La2AgSn2(100) surface (space group P4/mbm), t_film = 15.2 Å
functional: rMS-RPBEl
DOS within ~0.2 eV of EF: 0.674 states/eV per atom

Rh8InGaAl6 (space group I4/mmm)
functional: PBEsol+DMFT
largest long-lived d-shell local moment in the paramagnetic state: 0.046 μ_B
instantaneous d-shell moment (maximum over sites): 1.130 μ_B
quasiparticle mass enhancement: 1.085

W2RhAl5 (space group P4/mmm), neutral aluminum vacancy (next to 8 Al and 4 W), supercell of 32 atoms
functional: r2SCAN
mean outward displacement of first-shell atoms from the defect site: -0.028 Å
largest displacement magnitude among host-lattice atoms: 0.080 Å

MgRhSi2 (space group Cmcm)
functional: PBEsol
DOS within ~0.4 eV of EF: 0.270 states/eV per atom

Al2AsSb (space group Pm), indium substituting for aluminum (site 1 of 6), site fraction 1/12
functional: r2SCAN
cell parameter a: 7.307 Å
unit-cell edge length b: 4.214 Å
c lattice constant: 10.33 Å
mean dopant–neighbour distance over the 4 closest atoms: 2.687 Å
change in cell volume per atom: 1.591 %

Mg3LaY2Ir3 (space group Amm2)
functional: vdW-DF-C09
DOS within ~0.2 eV of EF: 0.511 states/eV per atom

NbV5Mo2 (space group I4/mmm), neutral niobium vacancy, supercell of 32 atoms
functional: r2SCAN+SOC
DOS within ~0.4 eV of EF: 1.263 states/eV per atom

Ni4ZnO5(100) surface (space group C2/m), t_film = 4.3 Å
functional: HSE06
remark: not the ground state; doubtful: it includes the strain energy of another functional's geometry
surface energy γ: 3.16 J/m2

WCr, thin (001)-oriented layer, approximately 12 Å thick, with Ta on the outermost W sites
functional: PBEsol+DMFT
calculated bandgap energy: 0.00 eV

MgMn2F6(0001) surface (space group R-3), t_film = 5.1 Å
functional: PBEsol
total magnetic moment per atom: 1.11 μ_B/atom

ZrPt3Se5Te3 (space group P3m1), iodine substituting for selenium (site 5 of 5), site fraction 1/15
functional: LDA
remark: doubtful: it includes the strain energy of another functional's geometry
ΔE_sub: -0.10 eV

CaMgAl4 (space group F-43m), Y substituting for Ca, 1 in 8
functional: HSE06
remark: doubtful
DOS within ~0.4 eV of EF: 0.462 states/eV per atom

In3AlP4(11-20) surface (space group R-3m), t_film = 9.5 Å
functional: MS-PBEl
remark: doubtful: it includes the strain energy of another functional's geometry
surface energy γ: 0.45 J/m2

LaY5N6 (space group C2/m), gadolinium substituting for lanthanum, site fraction 1/4
functional: PBEsol
total spin moment per cell: 7 μ_B
largest atomic spin magnetic moment: 6.877 μ_B

Cu2ZnGeS2Se2 (space group Pmn2_1)
functional: HLE17
remark: doubtful
calculated widest DOS gap near the Fermi level EF: 0.936 eV
measured: Cu2ZnGeS2Se2 (alloy, I-4): band gap 1.69 eV (film, external quantum efficiency edge)

BaCa3Ge2(110) surface (space group Pmc2_1), t_film = 4.3 Å
functional: PBEsol
surface energy γ: 0.68 J/m2

Fe6AlGe (space group P-6m2), neutral germanium antisite on the iron site (site 2 of 2), supercell of 24 atoms
functional: r2SCAN
mean outward displacement of first-shell atoms from the defect site: 0.028 Å
largest displacement magnitude among host-lattice atoms: 0.138 Å

Al5As3Se3 (space group Pm), neutral aluminum vacancy (next to 4 As), supercell of 33 atoms
functional: r2SCAN
mean outward displacement of first-shell atoms from the defect site: -0.075 Å
largest displacement magnitude among host-lattice atoms: 0.128 Å

Cs2KMoBr4Cl2 (space group I4/mmm)
functional: LDA
electron effective mass: 1.71 m₀

HgZn4S3Te2 (space group R3m)
functional: r2SCAN
electron effective mass: 0.12 m₀

Zr3SiO(100) surface (space group Cmcm), t_film = 7.0 Å
functional: HSE06
vacuum work function: 3.03 eV

Pd8AgTe2(100) surface (space group C2/m), t_film = 13.8 Å
functional: HSE06
DOS within ~0.2 eV of EF: 0.306 states/eV per atom

Ti2IrGe2 (space group P4/mnc)
functional: PET-OMat-S (machine-learned potential)
enthalpy of formation: -0.62 eV/atom

In2Ga2Al3Sb7 (space group P1), neutral indium vacancy (site 1 of 2), supercell of 28 atoms
functional: HSE06
remark: doubtful
total spin moment per cell: 0.500 μ_B
largest atomic spin magnetic moment: 0.225 μ_B

LiSr4Fe3O12 (space group Im-3m), neutral oxygen vacancy (next to 1 Fe), supercell of 40 atoms
functional: HSE12s
remark: doubtful
total spin moment per cell: 21.28 μ_B

MnFeSi2 (space group Fm-3m), Cu substituting for Mn, 1 in 8
functional: r2SCAN
cell parameter a: 5.503 Å
mean dopant–neighbour distance over the 8 closest atoms: 2.478 Å
change in cell volume per atom: 0.852 %

Al2PSb (space group Pmn2_1)
functional: vdW-DF-C09
enthalpy of formation: -0.32 eV/atom

roterbärite (CuPdBiSe3), (010) surface plane, t_film = 7.9 Å
functional: HSE12
valence band maximum below the vacuum level: 5.85 eV

Cs2NaTlF6 (space group Fm-3m), silicon substituting for thallium, site fraction 1/4
functional: PBEsol
ΔE_sub: -5.69 eV

stannite Cu2ZnGeS4, iron substituting for copper, site fraction 1/10
functional: HSE06
remark: doubtful
calculated widest DOS gap near the Fermi level EF: 0.946 eV
measured: undoped Cu2ZnGeS4 (stannite, I-42m): band gap 2.25 eV (300 K, direct)

Fe6BGe2 (space group P-62m)
functional: PBEsol+SOC
DOS within ~0.4 eV of EF: 0.682 states/eV per atom
largest atomic spin magnetic moment: 2.251 μ_B
max. abs. orbital moment on a single atom: 0.055 μ_B

Nb3WMn8 (space group P3m1)
functional: HSEsol
DOS within ~0.4 eV of EF: 0.886 states/eV per atom